As4 Be1 Mg1 Si2 [I$\bar{4}$, No. 82], -1% equibiaxial strain in (001)
functional: MN15
calculated smallest direct gap: 2.987 eV
energy relative to the unstrained cell: 1.574 meV/atom
mean in-plane stress, positive in tension: -1.118 GPa

Ba2 O9 Sr1 Ti3 [Cm, No. 8], shear strain of +4.5% between the [001] and [100] directions
functional: r²SCAN
calculated smallest direct gap: 2.834 eV

Pb4 S4 Sn1 Te1 [I4mm, No. 107], +1% strain along the [100] axis, no transverse cell relaxation
functional: MS0
calculated smallest direct gap: 0.734 eV

F1 H1 O1 [P2$_1$2$_1$2$_1$, No. 19]
functional: HSE12
calculated smallest direct gap: 7.217 eV

Br1 C3 F3 N2 S3 [P2$_1$/m, No. 11], in the unit cell of C$_3$H$_3$BrN$_2$S$_3$
functional: HSE06+D3(BJ)
calculated smallest direct gap: 2.401 eV

Ag2 C2 O6 Sr1 [P$\bar{3}$, No. 147]
functional: DD-r2SCANH
calculated smallest direct gap: 6.290 eV

Ba2 Ga1 O6 Ta1 [I4/mmm, No. 139], in the unit cell of Sr$_2$GaTaO$_6$
functional: HSE06@PBE
calculated smallest direct gap: 5.886 eV

Li1 Lu2 Nb1 O6 [P2$_1$/c, No. 14]
functional: r²SCAN
calculated smallest direct gap: 4.039 eV

Pt1 S4 Sn1 [P$\bar{4}$m2, No. 115]
functional: evGW@r2SCAN
calculated smallest direct gap: 2.613 eV

C1 S14 [R$\bar{3}$m, No. 166], under 3 GPa pressure
functional: r2SCAN+D3(BJ)
calculated smallest direct gap: 2.544 eV

zinc zirconate [Pnma, No. 62]
functional: HSE06
calculated smallest direct gap: 4.892 eV

silicon diselenide [P$\bar{3}$m1, No. 164]
functional: HSE06+D3(BJ)
calculated smallest direct gap: 1.889 eV

Al4 As3 Cd1 Sb1 Se1 [Pm, No. 6], +2.25% equibiaxial strain in (100)
functional: HSE06
calculated smallest direct gap: 1.452 eV
hole mass (harmonic mean over directions): 0.283 m_e
energy relative to the unstrained cell: 10.49 meV/atom
mean in-plane stress, positive in tension: 2.968 GPa

C27H22N2O [P-1], at 2 GPa
functional: rVV10
calculated smallest direct gap: 1.901 eV

Mg3 Pb4 S3 Se4 [R3m, No. 160]
functional: PBEsol
calculated smallest direct gap: 0.725 eV

F6 Hg1 Mo1 [Fm$\bar{3}$m, No. 225]
functional: HSE06
calculated smallest direct gap: 0.412 eV

As2 Br3 Fe2 N3 [P1, No. 1]
functional: evGW0@r2SCAN
calculated smallest direct gap: 1.355 eV

ordered In$_{0.25}$Al$_{0.75}$P [Amm2, No. 38]
functional: r2SCAN0
calculated smallest direct gap: 3.033 eV

ordered Ga$_{0.2}$Al$_{0.8}$N [I$\bar{4}$, No. 82]
functional: GW (G0W0@r2SCAN)
calculated smallest direct gap: 5.218 eV

Cl4 Hf2 S1 Te3 [Cm, No. 8]
functional: evGW0@r2SCAN
calculated smallest direct gap: 2.127 eV

CH$_5$NS$_2$ [Pc, No. 7], under 4 GPa pressure
functional: HSE06+D3
calculated smallest direct gap: 2.268 eV

Pb7 S1 Se4 Te2 [R$\bar{3}$m, No. 166]
functional: optB88-vdW
calculated smallest direct gap: 0.622 eV

Cd1 Mg1 S1 Se1 [R3m, No. 160]
functional: DD-r2SCANH
calculated smallest direct gap: 2.888 eV

indium monosulfide [Pnnm, No. 58], uniaxial strain ε = -3% along [100]
functional: PBEsol+D3
calculated smallest direct gap: 1.639 eV
experimental value: unstrained InS (Pnnm): smallest direct gap = 2.44 eV (single crystal, 300 K, optical measurements)

As4 Ge1 S8 [F$\bar{4}$3m, No. 216], under 4.5 GPa pressure
functional: r²SCAN
calculated smallest direct gap: 1.653 eV

C18H10Se2 [P21/c]
functional: HSE06+D3(BJ)
calculated smallest direct gap: 2.928 eV
hole mass (harmonic mean over directions): 1.118 m_e
shear modulus (Hill average): 4.49 GPa
Young's modulus (Hill average): 11.97 GPa
Poisson's ratio (Hill average): 0.333

Ba1 O6 Sb1 Sr1 Y1 [I$\bar{4}$, No. 82]
functional: r²SCAN
calculated smallest direct gap: 4.673 eV

Ba1 Cl5 I1 Li1 Sb1 [P1, No. 1]
functional: SCAN
calculated smallest direct gap: 3.250 eV

BaSrCa4P2Bi2 [I4mm]
functional: PBEsol+D3(BJ)
calculated smallest direct gap: 1.028 eV

ordered MgSe$_{0.5}$S$_{0.5}$ [P$\bar{4}$m2, No. 115]
functional: r²SCAN
calculated smallest direct gap: 3.477 eV

Ge4Si3 [R3m]
functional: HSE06
calculated smallest direct gap: 1.343 eV

Al2 Se5 Sr2 [Ima2, No. 46]
functional: GW (G0W0@r2SCAN)
calculated smallest direct gap: 1.392 eV